formula	symmetry	system	method	remark	result	lab value
cristobalite-type NOP	No. 24	-	r2SCAN	doubtful: two programs disagree under PBEsol	lattice thermal conductivity (κ_xx + κ_yy + κ_zz)/3 at room temperature 59.73 W/(m K); mean phonon thermal conductivity κ_ph at room temperature, excluding phonon-isotope scattering 59.80 W/(m K)	-
germanium	No. 55	-	PET-OMAD-S (machine-learned potential)	-	lattice thermal conductivity (κ_xx + κ_yy + κ_zz)/3 at room temperature 14.37 W/(m K); mean phonon thermal conductivity κ_ph at room temperature, excluding phonon-isotope scattering 15.14 W/(m K)	Ge (Fd-3m): thermal conductivity 59.9 W/(m K) (near room temperature)
ScAuGe	F-43m	-	PBEsol	-	lattice thermal conductivity (κ_xx + κ_yy + κ_zz)/3 at room temperature 14.87 W/(m K); mean phonon thermal conductivity κ_ph at room temperature, excluding phonon-isotope scattering 14.97 W/(m K)	-
AlGaN₂	No. 166	external pressure of 6 GPa	PBEsol	doubtful	lattice thermal conductivity (κ_xx + κ_yy + κ_zz)/3 at room temperature 23.32 W/(m K); κ_lat ⊥ c at room temperature 23.62 W/(m K); phonon thermal conductivity along the c-axis at room temperature 22.72 W/(m K); mean phonon thermal conductivity κ_ph at room temperature, excluding phonon-isotope scattering 23.53 W/(m K)	-
SiSSe	Cmmm	at 2 GPa	r²SCAN+D3(BJ)	doubtful	lattice thermal conductivity (κ_xx + κ_yy + κ_zz)/3 at room temperature 10.47 W/(m K); mean phonon thermal conductivity κ_ph at room temperature, excluding phonon-isotope scattering 11.11 W/(m K)	-
BN	F-43m	+2.4% uniaxial strain along [001]	PET-MAD-S 1.6 (machine-learned potential)	-	lattice thermal conductivity (κ_xx + κ_yy + κ_zz)/3 at room temperature 789.3 W/(m K); κ_lat ⊥ c at room temperature 779.8 W/(m K); phonon thermal conductivity along the c-axis at room temperature 808.3 W/(m K); mean phonon thermal conductivity κ_ph at room temperature, excluding phonon-isotope scattering 1580 W/(m K)	unstrained BN (F-43m): thermal conductivity 760 W/(m K) (300 K); unstrained BN (cubic, F-43m): thermal conductivity 6 W/(cm K), or 600 W/(m K) (polycrystal); unstrained BN (zincblende, F-43m): thermal conductivity 7.6 W/(cm K) (298 K)
As₆GaIn₅	No. 115	-	PET-MAD-S 1.6 (machine-learned potential)	-	lattice thermal conductivity (κ_xx + κ_yy + κ_zz)/3 at room temperature 14.75 W/(m K); κ_lat ⊥ c at room temperature 15.66 W/(m K); phonon thermal conductivity along the c-axis at room temperature 12.92 W/(m K); mean phonon thermal conductivity κ_ph at room temperature, excluding phonon-isotope scattering 14.78 W/(m K)	-
cubic indium(III) phosphide	No. 216	-	PET-MAD-S 1.6 (machine-learned potential)	-	lattice thermal conductivity (κ_xx + κ_yy + κ_zz)/3 at room temperature 74.83 W/(m K); mean phonon thermal conductivity κ_ph at room temperature, excluding phonon-isotope scattering 75.60 W/(m K)	thermal conductivity 0.68 W/(cm K) (300 K, n-type)
magnesium selenide	No. 136	under +3.38% shear between [001] and [110]	PET-MAD-S 1.6 (machine-learned potential)	-	lattice thermal conductivity (κ_xx + κ_yy + κ_zz)/3 at room temperature 9.206 W/(m K); κ_lat ⊥ c at room temperature 8.149 W/(m K); phonon thermal conductivity along the c-axis at room temperature 11.32 W/(m K); mean phonon thermal conductivity κ_ph at room temperature, excluding phonon-isotope scattering 9.630 W/(m K)	-
NiAs-type MgO	P63/mmc	-	r2SCAN	-	lattice thermal conductivity (κ_xx + κ_yy + κ_zz)/3 at room temperature 18.66 W/(m K); κ_lat ⊥ c at room temperature 18.54 W/(m K); phonon thermal conductivity along the c-axis at room temperature 18.91 W/(m K); mean phonon thermal conductivity κ_ph at room temperature, excluding phonon-isotope scattering 19.30 W/(m K)	MgO (Fm-3m): thermal conductivity 36 W/(m K) (filler material); MgO (NaCl structure, Fm-3m): thermal conductivity 37 W/(m K); MgO (cubic, Fm-3m): thermal conductivity 37.7 W/(m K) (311 K)
tristrontium aluminate	No. 139	biaxially strained by +1.6% in the (001) plane	PET-OMAD-S+D3(BJ) (machine-learned potential)	-	lattice thermal conductivity (κ_xx + κ_yy + κ_zz)/3 at room temperature 7.562 W/(m K); κ_lat ⊥ c at room temperature 8.570 W/(m K); phonon thermal conductivity along the c-axis at room temperature 5.547 W/(m K); mean phonon thermal conductivity κ_ph at room temperature, excluding phonon-isotope scattering 7.582 W/(m K)	-
Al₂GaN₃	No. 119	external pressure of 6 GPa	PET-OMat-S (machine-learned potential)	-	lattice thermal conductivity (κ_xx + κ_yy + κ_zz)/3 at room temperature 125.6 W/(m K); κ_lat ⊥ c at room temperature 147.8 W/(m K); mean phonon thermal conductivity κ_ph at room temperature, excluding phonon-isotope scattering 132.4 W/(m K)	-
cubic aluminum antimonide	-	-	PBEsol	-	lattice thermal conductivity (κ_xx + κ_yy + κ_zz)/3 at room temperature 40.76 W/(m K); mean phonon thermal conductivity κ_ph at room temperature, excluding phonon-isotope scattering 41.62 W/(m K)	thermal conductivity 0.57 W/(cm K) (300 K, lattice part)
Mg3ZnO4	C2/m	-0.75% biaxial strain in the (100) plane	PET-OMAD-S (machine-learned potential)	-	lattice thermal conductivity (κ_xx + κ_yy + κ_zz)/3 at room temperature 13.20 W/(m K); mean phonon thermal conductivity κ_ph at room temperature, excluding phonon-isotope scattering 13.74 W/(m K)	-